First-principles data

Compound & Symmetry & System & Functional & Volume [Å³ per atom] & experiment \\
\hline
In3SnGe2Sb3 & R3 & - & PBEsol & 26.2 & - \\
WNi4 & I4/m & -1.2% uniaxial strain along [110] & PET-OMAD-S (machine-learned potential) & 11.2 & unstrained WNi4 (I4/m): volume 11.67 Å³/atom (diffraction) \\